DFT results

WC gives rock salt scandium monosulfide an atomic volume of 17.1 Å³ per atom. Measurements on it find a volume of 17.23 Å³/atom (diffraction). GGA-PBEsol predicts that cubic barium zirconate (#221) has a density ρ of 6.290 g/cm^3, an average nearest-neighbour interatomic distance of 2.263 Å, a length of lattice vector a of 4.180 Å and a mean bond length between the Zr site and its 6 nearest neighbours of 2.090 Å. Experiment gives it a density of 6.24 g/cm³ (cubic perovskite) and a = 4.192 Å (cubic perovskite). HSE predicts that glaserite-type K1.5Na0.5CrO4 (-3% uniaxial strain along [0001], other dimensions held) has a computed smallest valence-to-conduction band gap at the same k-point of 4.297 eV. GGA-PBEsol predicts that ZnO (zinc oxide) (#136) (at 6 GPa) has a relative volume variation of -4.283 %. LAK predicts that FePt3 (P4/mmm) (+1.5% biaxial strain in the (001) plane) has an average DOS within approximately ±0.4 eV of the Fermi level of 0.644 states/eV per atom and a largest local magnetic moment (spin contribution) of 3.629 μ_B. In experiments on unstrained FePt3 (Cu3Au type, Pm-3m), the ordered moment is 3.3 μB (for Fe, 0 K, saturation moment). CHGNet 0.3.0 (machine-learned potential) gives LiNiO2 (lithium nickel oxide) (#123) a lowest Γ-point phonon frequency excluding acoustic modes (imaginary reported as negative) of -65.17 cm^-1. PET-MAD-S 1.6 (machine-learned potential) gives the indium gallium oxide InGaO3 (#161) (+1.6% biaxial strain in the (0001) plane, other dimensions held) (remark: without LO-TO splitting) a maximum zone-center phonon frequency (no LO-TO splitting) of 625 cm^-1. PET-OMat-S (machine-learned potential) predicts that VGeO4 (#65) (remark: without LO-TO splitting) has a maximum zone-center phonon frequency (no LO-TO splitting) of 777 cm^-1. HSE06@PBE gives ordered LiTa0.5Nb0.5O3 (#146) a computed bandgap energy of 6.00 eV. GGA-PBEsol predicts that Zn2SeTe (P3m1) has an E_f of -0.50 eV per atom. GGA-PBE predicts that intermetallic FeNi (#187) has an average DOS within approximately ±0.2 eV of the Fermi level of 0.862 states/eV per atom, a ⟨v_F⟩ of 3.301 10⁵ m/s, an electron spin polarization in an energy window around E_F of -56.27 % and a largest local magnetic moment (spin contribution) of 2.524 μ_B. Experiment gives Fe0.5Ni0.5 (alloy, Fm-3m) an ordered moment of 2.54 μB (single crystal, for Fe, 300 K, disordered, neutron scattering). revPBE gives InB3N4 (P-43m) a hole conductivity effective mass (directional harmonic mean) of 0.964 m₀. TPSS gives GaAlNP (#25) (+0.5% uniaxial strain along [100]) a DOS at the Fermi level of 0.022 states/eV per atom. HSEsol gives CuAu-ordered Ga0.5Al0.5As (#115) a computed smallest valence-to-conduction band gap at the same k-point of 1.621 eV. DFT-LDA predicts that an ultrathin sheet of VOCl (vanadium(III) oxychloride) has a net magnetization of 0.67 μB per atom. vdW-DF gives MnTe (P63/mmc) (at 1 GPa) a computed bandgap energy of 0.00 eV. In the lab, MnTe (NiAs type, P63/mmc) at ambient pressure shows a band gap of 1.3 eV (bulk crystal).